| Compound | Space group | Case | observed | Theory | Remark | Result |
|---|---|---|---|---|---|---|
| VPd3Ni2Si2Ge | Pm | - | - | SCAN | - | electronic DOS in a window of about ±0.4 eV centered on the Fermi energy 0.506 states/eV per atom; spin polarization P close to the Fermi level -4.64 %; maximum local spin moment 1.713 Bohr magnetons |
| titanium(IV) bromide (TiBr4) | P2/c | - | TiBr4 (Pa-3): formation enthalpy -620 kJ/mol | vdW-DF-cx | - | E_form -1.61 eV atom⁻¹ |
| zincblende manganese mononitride | F-43m | O-on-N substitution (O_N), substituted fraction x = 1/16 | - | DFT (PBEsol) | - | substitution energy -0.78 eV |
| In3NAsSb(11-20) slab | P3m1 | 8.3 Å thick film | - | DFT (PBEsol) | doubtful: it includes the strain energy of another functional's geometry | surface energy per unit area 0.23 J/m^2 |
| w-BN | P63mc | - | a = 2.55, c = 4.215 Å (wurtzite (B4), X-ray powder diffraction), density 3.49 g/cm³ (w-BN, wurtzite-like) | DFT (PBEsol) | - | lattice constant a 2.542 angstrom; c lattice constant 4.205 angstrom; calculated density 3.501 g/cc; avg. NN distance rNN 1.560 angstrom; average distance from N to its 4 nearest neighbors 1.564 angstrom |
| MgO | Fm-3m | (110) surface, 10.5 Å film | MgO (Fm-3m): electron affinity 1 eV | DFT (PBE) | - | conduction band minimum below the vacuum level 2.60 eV |
| ordered Hf0.5Zr0.5O2(100) slab | P21 | 10.1 Å thick film | - | DFT (PBEsol) | - | ionisation energy 7.09 eV |
| CsCl-type caesium iodide(110) slab | - | 19.1 Å thick film | CsI (Pm-3m): electron affinity 0.1 eV | PBE0@PBE | - | conduction band minimum below the vacuum level 0.83 eV |
| layered perovskite Rb2MgF4 | - | Na-on-Mg substitution (Na_Mg), substituted fraction x = 1/5 | - | DFT (PBEsol) | - | net spin magnetization integrated over the cell 1 Bohr magnetons; maximum local spin moment 0.119 Bohr magnetons |
| ordered Cd0.25Zn0.75O | P3m1 | - | Cd0.25Zn0.75O (alloy, P63mc): band gap 2.46 eV (film, near-band-edge luminescence) | HSE06@PBE | - | computed electronic band gap 1.68 eV |
| TiCrC2 | R-3m | - | - | DFT (PBE) | doubtful | frequency of the lowest Γ-point optical mode (negative values denote imaginary frequencies) 162.2 1/cm |
| niobium tungsten titanium oxide NbWTi2O8 | Cm | neutral W antisite on the Ti site (W_Ti) (site 1 of 2), 36-atom host supercell, chemical potentials taken from the elemental phases | - | DFT (PBEsol) | - | formation enthalpy 4.08 eV |
| A15 Nb3Ga | Pm-3n | Al substituting for Ga, 12.5% Al | - | DFT (PBEsol) | - | electronic DOS in a window of about ±0.4 eV centered on the Fermi energy 1.254 states/eV per atom |
| hafnium(IV) telluride (HfTe2) | P-3m1 | neutral F in an interstitial position (F_i), 27-atom cell, Hf-rich growth conditions | - | PBE+D3(BJ) | - | formation enthalpy -1.96 eV |
| Zn3STe2(11-20) slab | P3m1 | 6.2 Å thick film | - | rSCAN | - | ionisation energy 5.72 eV |
| ordered Zr0.5Ti0.5O2(100) slab | I-4m2 | 3.9 Å thick film | - | DFT (LDA) | - | conduction band minimum below the vacuum level 3.85 eV |